Calculations on the point defect Al(Zn) (site 1 of 2) in MgTiRh₄Zn₂ (P4/mmm, #123) (site fraction 1/8) with DFT (PBEsol) yield a substitution energy of -1.71 eV.
Calculations on CaLa₂Pd₂ (P4/mbm, #127) with r²SCAN+SOC yield a density of states within about 0.2 eV of the Fermi level of 0.830 states/eV per atom.
Calculations on the VNiSi (100) surface (Pnma, #62) (14.8 Å thick layer) with rev-vdW-DF2 (remark: doubtful: it includes the strain energy of another functional's geometry) yield a surface energy of 3.18 J/m2.
With DFT (PBEsol), we obtain for the neutral point defect Teᵢ in CsRbTeSe (P3m1, #156) (vs. pure elements, 36 atoms/cell) a formation energy of 0.61 eV.
With DFT (r2SCAN), we obtain for the NbAu (110) surface (P4/mmm, #123) (10.0 Å thick layer) a surface energy of 1.83 J/m2.
Measurements on BaTiO3 (R3m) find a = 5.654, c = 6.953 Å (diffraction). Calculations on rhombohedral barium titanate (R3m, #160) with DFT (PBEsol) yield a lattice constant a of 5.635 Å and a lattice constant c of 6.923 Å.
With hybrid DFT (HSE06), we obtain for a neutral Sr interstitial in Sr8Sb5S (I-4) (28-atom cell) a density of states within about 0.4 eV of the Fermi level of 0.001 states/eV per atom.
Calculations on KCoCl₃ (P6₃/mmc, #194) with DFT (PBEsol) yield an elastic constant C44 of -1.73 GPa and a largest spin moment on one atom of 2.449 μB.
Calculations on the point defect Al(Zn) (site 1 of 2) in Mg₃CdZn₂O₆ (Pmm2, #25) (site fraction 1/8) with MACE-MPA-0 (machine-learned potential) yield a substitution energy of -3.31 eV.
With DFT (r2SCAN), we obtain for the neutral point defect v(Na) (site 1 of 2) in Na₂ScAgCl₆ (R3, #146) (vs. pure elements, 30 atoms/cell) a formation energy of 4.72 eV.
In the lab, bulk KBiS2 (alloy, Fm-3m) shows a band gap of 1.23 eV (diffuse reflectance). With optB86b-vdW, we obtain for the potassium bismuth sulfide (101̄0) surface (P3̄m1, #164) (10.5 Å thick layer) a computed smallest direct gap of 1.786 eV.
Calculations on the Nb₂WCrC₂ (110) surface (P4mm, #99) (11.1 Å thick layer) with HISS yield a computed band gap of 0.00 eV.